| Crystal | Space group | Case | Method | Remark | Result | measured |
|---|---|---|---|---|---|---|
| CdHgS2 | I-42d | +0.5% biaxial strain in the (100) plane | DFT-HSE06 | - | lowest optical phonon frequency at Γ (imaginary shown as negative) 35.21 cm⁻¹ | - |
| monoclinic KAgO2 | C2/c, monoclinic | - | r2SCAN+D3(BJ) | - | ΔEf -0.77 eV atom⁻¹ | - |
| FeCu2Zn4 | I4/mmm | - | DFT-PBEsol | - | magnetic moment 0.30 Bohr magnetons per atom | - |
| hexagonal Ni3ZnSi2 | P6/mmm, hexagonal | - | MACE-MPA-0 (machine-learned potential) | without LO-TO splitting | highest optical phonon frequency at Γ 383 cm⁻¹ | - |
| monoclinic MgZnSb2O7 | C2, monoclinic | - | DFT-r2SCAN | - | low-frequency dielectric constant 10.2 | - |
| Be2Mg2STe3 | P-4m2 | - | DFT-HSE06 | - | calculated minimum direct band gap 2.649 eV | - |
| tetragonal HfSc2Au | P4/mmm, tetragonal | - | DFT-r2SCAN | - | density of states within about 0.2 eV of the Fermi energy 0.907 states/eV per atom; mean Fermi speed 3.100 10⁵ m/s | - |
| tetragonal SrHg2In2 | I4/mmm, tetragonal | - | PET-OMAD-S (machine-learned potential) | - | lowest optical phonon frequency at Γ (imaginary shown as negative) 29.70 cm⁻¹ | - |
| hexagonal LiICl2 | P63/mmc, hexagonal | - | DFT-HSE06 | - | CBM effective mass 0.53 m_e | - |
| orthorhombic K2AgLiTeSe | I212121, orthorhombic | - | DFT-r2SCAN | doubtful | hole effective mass (harmonic mean over directions) 0.541 m_e | - |
| cubic W2MoRu | Fm-3m, cubic | - | mBEEF | - | atomic volume 14.9 A^3/atom | - |
| tetragonal Mg2YPd3 | P4/mmm, tetragonal | - | optB88-vdW | - | density of states within about 0.2 eV of the Fermi energy 0.454 states/eV per atom | - |
| Zr4TeS3 | Pmm2 | - | DFT-PBEsol | - | compression modulus 134 GPa | - |
| TiRuRhSn | F-43m | - | revTPSS | - | atomic volume 15.3 A^3/atom | - |
| tetragonal Ba2SrNP | P4/mmm, tetragonal | - | DFT-HSE06 | - | ΔEf -0.73 eV atom⁻¹ | - |
| orthorhombic Li5AgCu4 | Cmmm, orthorhombic | -1.5% [100] uniaxial strain | MACE-MPA-0 (machine-learned potential) | - | atomic volume 14.2 A^3/atom | - |
| orthorhombic ordered Ta1.5Nb1.5S2 | Amm2, orthorhombic | - | vdW-DF2 | - | ΔEf -0.68 eV atom⁻¹ | - |
| hexagonal LiBa2AgAs2 | P-6m2, hexagonal | - | DFT-PBEsol | - | single-crystal elastic constant C13 26.33 GPa; single-crystal elastic constant C33 63.73 GPa; single-crystal elastic constant C44 30.41 GPa; νH 0.223; polycrystalline longitudinal sound velocity 3.954 km/s; polycrystalline transverse sound velocity 2.361 km/s | - |
| monoclinic Ti2Ta3 | C2/m, monoclinic | - | DFT-r2SCAN | - | average distance from the Ti site to its 8 nearest neighbors 2.860 Å | - |
| trigonal Mg2Zn2SSe3 | P3m1, trigonal | -2% [11-20] uniaxial strain | SevenNet-0 (machine-learned potential) | - | atomic volume 24.2 A^3/atom | - |
| rhombohedral Hg4Zn3Se2Te5 | R3m, rhombohedral | biaxially strained by +2.4% in the (11-20) plane, cell otherwise fixed | PET-OMAD-S (machine-learned potential) | - | strain energy 10.83 meV/atom; average in-plane stress (tensile positive) 2.284 GPa | - |
| orthorhombic K2CsI2Br | Immm, orthorhombic | - | DFT-r2SCAN | - | hole effective mass (harmonic mean over directions) 1.271 m_e | - |
| chalcopyrite copper aluminum disulfide | - | - | DFT-r2SCAN | - | theoretical density 3.497 g/cm3; mean nearest-neighbour distance 2.274 Å; lattice constant a 5.295 Å; unit-cell edge length c 10.48 Å; average distance from the Al site to its 4 nearest neighbors 2.264 Å | density 3.47 g/cm³ (chalcopyrite), a = 5.323 Å |
| rhombohedral ordered Mg0.5Hg0.5S | R3m, rhombohedral | - | DFT (LDA) | - | calculated minimum direct band gap 0.726 eV | - |
| wurtzite boron nitride | - | - | DFT-r2SCAN | - | lowest optical phonon frequency at Γ (imaginary shown as negative) 487.3 cm⁻¹; mean clamped-ion dielectric constant 4.462; n_avg (long-wavelength limit, mean over directions) 2.112; birefringence (ne − no) 0.036 | BN (F-43m): refractive index 2.1 (300 K, infrared); BN (cubic, F-43m): electronic permittivity 4.5 (300 K); BN (hexagonal layered (hBN), P63/mmc): size of the birefringence 0.9 (single crystal, at 250 nm, optically negative, imaging spectroscopic ellipsometry) |
| tetragonal Zr3ZnIn2 | P4/mmm, tetragonal | - | DFT (LDA) | - | atomic volume 19.6 A^3/atom | - |
| monoclinic ZnThBr6 | C2/m, monoclinic | - | rVV10 | - | calculated bandgap energy 2.36 eV | - |
| orthorhombic SnGe8Si3 | Pmm2, orthorhombic | - | DFT-PBEsol | - | lowest optical phonon frequency at Γ (imaginary shown as negative) 46.40 cm⁻¹ | - |
| cubic Be4IrGa | F-43m, cubic | - | DFT-r2SCAN | - | hole effective mass (harmonic mean over directions) 0.211 m_e | - |
| monoclinic Li2Ga2Se3S | C2, monoclinic | - | rev-vdW-DF2 | - | ΔEf -0.96 eV atom⁻¹ | - |
| Ca2PtGaO6 | R-3 | at 12 GPa | DFT-r2SCAN | - | ΔV/V0 -5.780 % | - |
| orthorhombic PtPdGeSi | Pmn21, orthorhombic | using the PtNiGeSi cell parameters | vdW-DF-C09 | - | density of states within about 0.2 eV of the Fermi energy 0.228 states/eV per atom | - |